Computed values

According to PET-OMat-S (machine-learned potential), FePtNi3 [I4mm] has a heat of formation of 0.0 eV/atom. At the DFT-HSE06 level, orthorhombic Ga₃NSb₂ [Imm2] shows a calculated band gap E_g of 0.0 eV. At the DFT-PBEsol level, rhombohedral WZr₄C₅ [R-3m] shows a calculated band gap E_g of 0.0 eV. At the DFT-r2SCAN level, orthorhombic Nb₂CuAl [Pmmm] ((001) in-plane biaxial strain of -1%) shows an electronic density of states near the Fermi level (within about 0.2 eV) of 0.533 states/eV per atom, an average v_F of 4.226 10⁵ m/s, an E(ε) − E(0) of 2.720 meV per atom and a ⟨σ_∥⟩ (tension positive) of -2.748 GPa. According to DFT-PBE, tetragonal Hf₄Ni₃P₈ [P-4m2] has a crystal density of 8.439 g/cm3, an average nearest-neighbor distance ⟨d_NN⟩ of 2.449 Å, an a-axis length of 3.586 Å, a unit cell dimension c of 17.41 Å and a mean first-shell distance at the Hf site of 2.779 Å. At the HSE06@PBE level, rhombohedral ZnSnCl₆ [R-3] shows a calculated E_g^dir of 2.821 eV. According to MACE-MPA-0 (machine-learned potential), orthorhombic Ga₂Al₂PN₃ [Amm2] (atomic ordering with Ama2 symmetry) has a bulk modulus B of 120 GPa. According to DFT (LDA), γ-copper monobromide [F-43m] has a volume per atom of 21 Å^3/atom. Experiment gives CuBr (F-43m) a volume of 23.03 Å³/atom (diffraction). According to DFT-PBEsol, Y2Sc3N5 [R-3m] (-0.75% biaxial strain in the (10-10) plane) has a calculated band gap E_g of 0.0 eV. According to DFT-PBEsol, diamond-cubic germanium has a volume per atom of 23 Å^3/atom. Measurements on it find a volume of 22.64 Å³/atom (298 K, diffraction). According to DFT (LDA), tetragonal iron hemiboride [I4/mcm] (in the ferromagnetic phase) (remark: doubtful) has a magnetic moment of 0.7 μ_B/atom. In the lab, Fe2B (I4/mcm) shows a saturation moment per atom of 1.27 μB (extrapolated to 0 K). According to DFT-PBEsol, zircon-type ScPO4 [I41/amd] (-1% biaxial strain in the (001) plane) has a wavenumber of the lowest-lying optical phonon at the Brillouin zone centre (negative if imaginary) of 112.5 1/cm, a relative permittivity ε_r (electronic contribution, averaged over directions) of 3.861, a polarization-averaged long-wavelength refractive index of 1.965 and a linear birefringence (e-ray index minus o-ray index) of 0.127. At the rev-vdW-DF2 level, rhombohedral GST-124 [R3m] (uniaxial [1-100] strain of -1.5%) shows a volume per atom of 31 Å^3/atom. At the MACE-MPA-0 (machine-learned potential) level, monoclinic CaZrTa₂O₈ [C2] shows a volume per atom of 12 Å^3/atom. According to r²SCAN+rVV10, monoclinic ordered Sc₀.₈Ga₀.₂N [C2/m] has a CBM effective mass of 0.33 mₑ. According to GW (G₀W₀@PBE), ZnSiN2 [P3m1] (+2% uniaxial strain along [0001]) has a calculated band gap E_g of 1.6 eV.